DFT results

Ni47PtCu16 [I4/mmm] was studied in r2SCAN, where its average volume per atom equals 10.8 Å3/atom.

CaPdHg5 [P4/mmm] was studied in r2SCAN, where its average volume per atom equals 23.9 Å3/atom.

Within r2SCAN, Ni7Pt3 [Pmm2] is found to have an average volume per atom of 12.2 Å3/atom.

Sr2RuNbO6 [P2_1/c] was studied in r2SCAN, where its average volume per atom equals 12.6 Å3/atom.

Within HSE06, Zn2GaO2N [P6_3mc] is found to have an average volume per atom of 11.7 Å3/atom.

In2MoO6 [P4_2/mnm] was studied in r2SCAN+rVV10, where its average volume per atom equals 12.2 Å3/atom.

Y3NbO7 [C222_1] was studied in HSE06, where its average volume per atom equals 13.2 Å3/atom.

Y6Bi17CrO36 [P1] was studied in r2SCANh, where its average volume per atom equals 16.9 Å3/atom.

Within r2SCAN, fcc scandium (without spin polarization) is found to have an average volume per atom of 25.1 Å3/atom. In the lab, Sc (Fm-3m) shows a volume of 23.41 Å³/atom (diffraction).

Within r2SCAN, MgZnSn [F-43m] is found to have an average volume per atom of 21.6 Å3/atom.

BaTa2O6 (barium metatantalate) [P-31m] was studied in r2SCAN+rVV10, where its average volume per atom equals 15.4 Å3/atom.

Within r2SCAN+rVV10, LaSbS3 [Pnma] is found to have an average volume per atom of 23.3 Å3/atom.

Fe4Ni5 [P4/mmm] was studied in r2SCAN, where its average volume per atom equals 11.1 Å3/atom.

Sc5SeS4 [R-3m] was studied in r2SCAN, where its average volume per atom equals 18.2 Å3/atom.

Within r2SCAN, Cd4BeSe5 [I-4] is found to have an average volume per atom of 26.0 Å3/atom.

Mg2Al7 [P-31m] was studied in PBEsol, where its average volume per atom equals 17.4 Å3/atom.

Within r2SCAN, ThNiBN [P4/nmm] is found to have an average volume per atom of 12.6 Å3/atom.

Ti7Ta8SnC16 [P-1] was studied in r2SCAN, where its average volume per atom equals 10.8 Å3/atom.

Ba5Bi2O2 [C2/m] was studied in r2SCAN+rVV10, where its average volume per atom equals 34.2 Å3/atom.

Within r2SCAN, SrCu4Si2 [Cmmm] is found to have an average volume per atom of 15.7 Å3/atom.

Bi2Si3O9 [P6_3/m] was studied in r2SCAN+rVV10, where its average volume per atom equals 13.5 Å3/atom.

Within r2SCAN, Ca2Mg7 [R-3m] is found to have an average volume per atom of 27.1 Å3/atom.

Within r2SCANh, In2GeTe [I-42d] is found to have an average volume per atom of 32.5 Å3/atom.

Within r2SCAN+U+rVV10, orthorhombic CaVO3 [Pnma] is found to have an average volume per atom of 10.7 Å3/atom.

KAlSb4 [Pnma] was studied in r2SCAN+rVV10, where its average volume per atom equals 32.8 Å3/atom.

Within r2SCAN, Cu2CdSiTe2S2 [C2] is found to have an average volume per atom of 23.2 Å3/atom.

Sc8Se3S4 [C2/m] was studied in r2SCAN, where its average volume per atom equals 19.7 Å3/atom.

Ti5GeSi2 [I4/mcm] was studied in r2SCAN, where its average volume per atom equals 15.6 Å3/atom.

Within r2SCAN+D4, Ge2TeS [Pmc2_1] is found to have an average volume per atom of 25.2 Å3/atom.

Within r2SCAN+rVV10, scheelite-type potassium pertechnetate is found to have an average volume per atom of 16.2 Å3/atom. As measured, KTcO4 (I41/a) has a volume of 16.99 Å³/atom (diffraction).

Within HSE06, Tl3SbS3 [R3m] is found to have an average volume per atom of 30.1 Å3/atom.

Within r2SCAN, HoTaN2 [P6_3/mmc] is found to have an average volume per atom of 11.9 Å3/atom.